First-principles data

zinc-blende BP (space group F-43m)
functional: r²SCAN+D3(BJ)
computed smallest direct gap: 3.613 eV
expt.: BP (F-43m): smallest direct gap 4.25 eV (film, photo- and electroreflectance)

Cs2Rb (space group Fmmm, orthorhombic), (010) slab, 18.9 Å film
functional: PBEsol
surface energy: 0.08 J/m²

YC6 (space group P63/mmc, hexagonal), neutral interstitial C, 42-atom cell, C-rich
functional: PET-OMAD-S (machine-learned potential)
defect formation energy: 2.37 eV

chromium(II) fluoride (space group P21/c, monoclinic), (001) slab, 4.7 Å film
functional: r2SCAN
remark: doubtful: it includes the strain energy of another functional's geometry
surface energy: 0.95 J/m²

alpha-quartz silica, (0001) slab, 9.1 Å film
functional: PBEsol
ionization potential: 8.37 eV
expt.: SiO2 (amorphous): ionisation energy 9.4 eV

CsLaCdN2 (space group Cmc21)
functional: PET-MAD-S 1.6 (machine-learned potential)
remark: without LO-TO splitting
top optical phonon: 498 cm⁻¹

ordered Cd0.5Hg0.5S (space group R3m, rhombohedral), neutral S vacancy (next to 1 Cd and 3 Hg), 28-atom cell, from the pure elements
functional: SevenNet-0 (machine-learned potential)
defect formation energy: 1.51 eV

TaWTe4 (space group P-6m2, hexagonal)
functional: rev-vdW-DF2
density of states within about 0.4 eV of the Fermi level: 0.450 states/eV per atom